[GGA-PBEsol] InScO3 in Cc, No. 9 (remark: doubtful): hole effective mass mh* harmonically averaged over directions = 2.265 m0
[GGA-PBEsol] MnGeO3 in R-3, No. 148, keeping the MnSnO3 lattice: hole effective mass mh* harmonically averaged over directions = 1.907 m0, maximum local spin moment = 4.444 μB; vs experiment: unstrained MnGeO3 (R-3): ordered moment = 4.6 μB (for Mn, 4.2 K, time-of-flight neutron powder diffraction)
[GLLB-SC] GeTiO4 in Pmn21: hole effective mass mh* harmonically averaged over directions = 1.843 m0
[TPSS] AlBN2 in R3m (remark: doubtful): hole effective mass mh* harmonically averaged over directions = 0.662 m0